DFT results

| Crystal | Space group | System | measured | Functional | Remark | Calculated band gap [eV] |
|---|---|---|---|---|---|---|
| Sr6AsN | C2/m | -3% uniaxial strain along [100] | - | DFT (LDA) | - | 0.00 |
| InGaAlAs3 | P3m1 | -1.5% uniaxial strain along [0001] | - | SCAN0 | - | 1.86 |
| Si3Ge2Sn | P3m1 | - | - | DFT-HSE06 | - | 0.29 |
| GaNbO4 | F-43m | +1.5% uniaxial deformation along [110] | - | PBEsol+DMFT | - | 6.31 |
| KNaAl2Si2 | P4mm | - | - | HSE12 | - | 0.00 |
| NaSbSe2 | R-3m | - | NaSbSe2 (Fm-3m): band gap 1.3 eV (298 K, approximate) | r2SCAN50 | - | 2.95 |
| cotunnite HfO2 | Pnma | -2.4% biaxial strain in the (001) plane | unstrained HfO2 (monoclinic, P21/c): band gap 6.0 eV (approximate) | GW (G0W0 from r2SCAN) | - | 4.83 |
| AlTaO4 | Cmmm | - | - | DFT-PBEsol | - | 1.89 |
| Lu2C | P-3m1 | - | - | WC | - | 0.00 |
| In2GaN3 | P-3m1 | +1.5% uniaxial deformation along [0001] | - | PBEsol0 | - | 2.03 |
| SnZn3SSe3 | P3m1 | - | - | DSH | - | 1.32 |
| Ca2PF | Pmmn | +3% biaxial strain in the (001) plane | - | DFT-r2SCAN | - | 1.65 |
| ordered Sc0.75Ga0.25N | I4/mmm | - | - | HSE12s | - | 1.80 |
| Sr3N2 | C2/m | - | - | BLYP | - | 0.93 |
| Mg3BN3 | P4/mmm | +2% biaxial strain in the (001) plane | - | TPSSh | - | 0.69 |
| Ba3Ti2S7 | I4/mmm | on the lattice of Ba3Hf2S7 | - | DFT-HSE06 | - | 0.67 |
| Na2MgZrSe4 | P2/m | - | - | DSH | - | 1.93 |
| VFe4AlSi2 | R-3m | - | - | DFT-HSE06 | - | 1.44 |
| Al2B3N5 | I-4m2 | - | - | DFT-HSE06 | - | 3.77 |
| In5GaAl2O12 | P1 | +1% isotropic strain within the (100) plane | - | DD-r2SCANH | - | 4.48 |
| La2Sc2Ge2N | I4/mmm | - | - | DFT-HSE06 | - | 0.00 |
| ordered Cd0.5Hg0.5S | I-42d | - | - | DFT-HSE06 | - | 1.21 |
| L12 Pt3Sn | Pm-3m | +0.5% biaxial strain in the (111) plane | - | DFT-PBEsol | - | 0.00 |
| NaAgF2 | R-3m | - | - | DFT-HSE06 | - | 3.60 |
| CuIn2PSe2 | I-4m2 | - | - | vdW-DF2 | - | 0.00 |
| Cu2GeO3 | Cc | - | - | PBE0 | - | 2.29 |
| Cu2HgSnS2TeSe | Cm | - | - | HISS | doubtful | 0.96 |
| Ba3V2O8 | R-3m | -1.5% biaxial strain in the (0001) plane, other dimensions held | unstrained Ba3V2O8 (rhombohedral, R-3m): optical gap 4.0 eV (fundamental absorption boundary, optical absorption) | DFT-HSE06 | - | 5.53 |
| PbSbO2Br | Cmcm | - | PbSbO2Br (alloy, I4/mmm): band gap 2.67 eV (UV/Vis diffuse reflectance) | TPSSh | - | 2.58 |
| Au3Al2RhS6 | C2/m | - | - | PBEsol+DMFT | - | 1.68 |
| CuSnPTe | R3m | on the lattice of CuSnAsTe | - | DFT-HSE06 | - | 0.00 |
| BaSr2MgO | P4/mmm | - | - | DFT-PBEsol | - | 0.00 |